Simulation summary

## hexagonal Gd5Si3 (space group No. 193)
vdW-DF-cx results
formation energy: -0.71 eV/atom

## cubic zirconium tungstate (ZrW2O8) (space group No. 198)
optB88-vdW results
elastic tensor component C33: 145 GPa
elastic tensor component C44: 25.0 GPa
elastic tensor component C66: 25.0 GPa
observed: C44 29.4 GPa (0 K, resonant ultrasound)

## ferruccite (NaBF4) (space group Cmcm)
SCAN results
volume: 11.3 Å3/atom
observed: volume 12.11 Å³/atom (diffraction)

## orthorhombic Cu3Bi6S10I (space group No. 62)
B3LYP results
remark: it relaxed far from the starting structure
volume: 26.6 Å3/atom
observed: volume 23.98 Å³/atom (296 K, diffraction)